| Compound | Symmetry | Case | Theory | Atomic volume [A^3/atom] | experiment |
|---|---|---|---|---|---|
| PtCoNi₂B₂ | Fmm2 | - | PET-OMat-S (machine-learned potential) | 9.7 | - |
| NiFe | Pm3̄m | - | SevenNet-0 (machine-learned potential) | 11.5 | NiFe (P4/mmm): volume = 11.49 Å³/atom (diffraction) |
| hexagonal Rb₃Sb | - | - | DFT-LDA | 44.3 | - |
| Ga3AlP3As | Amm2 | -2.4% uniaxial strain along [100] | DFT (PBE) | 21.2 | - |
| InVO₄ | I4₁/a | - | PET-OMAD-S (machine-learned potential) | 10.9 | InVO4 (Cmcm): volume = 13.53 Å³/atom (diffraction) |
| La₃Ag₃Si₂Ge | P6̄ | - | DFT (PBEsol) | 22.0 | - |
| Al4P2AsSb | Cm | - | DFT (PBE) | 23.6 | - |
| Ba₂TiSnO₆ | P4/mmm | external pressure of 10 GPa | DFT-LDA | 12.4 | - |
| SnSi7 | P3m1 | +1% biaxial strain in the (0001) plane | PET-MAD-S 1.6 (machine-learned potential) | 22.2 | - |
| ScNb₂ | P6₃/mmc | - | DFT (PBEsol) | 18.7 | - |
| Mg₄SnSiO₈ | P2/m | external pressure of 6 GPa | DFT (PBE) | 9.8 | - |
| HfTiO₄ | Pmmm | ε_[010] = +0.75%, uniaxial | rSCAN | 11.5 | - |
| AlBNP | P6̄m2 | - | rev-vdW-DF2 | 15.6 | - |
| SiGe₅N₈ | Pm | - | r²SCAN+D3(BJ)-ATM | 11.9 | - |
| Si2N2O | Cmc21 | at 4 GPa | PET-OMat-S (machine-learned potential) | 11.8 | Si2N2O (Cmc21) at ambient pressure: volume = 11.81 Å³/atom (diffraction) |
| SnReS₂Se₂ | P3m1 | - | r²SCAN+rVV10 | 21.7 | - |